Computed values

| crystal | symmetry | theory | cell volume per atom [Å³/atom] | experiment |
|---|---|---|---|---|
| CeY4N5 | I4/m, No. 87 | r2SCAN | 15.0 | - |
| Sr3In2Cl8 | C2/m, No. 12 | r2SCAN+rVV10 | 34.9 | - |
| ZrInBi | I4/mmm, No. 139 | r2SCAN+rVV10 | 25.5 | - |
| AlCmO3 | R-3c | r2SCAN | 10.6 | - |
| Pd6AgGe | P4/mmm | r2SCAN | 15.1 | - |
| Na2SrThTe4 | P2/m, No. 10 | r2SCAN+rVV10 | 34.0 | - |
| SrNi6Al12 | R-3m, No. 166 | r2SCAN | 15.3 | - |
| GdNi3Al9 | R32, No. 155 | r2SCAN | 16.0 | volume 16.26 Å³/atom (diffraction) |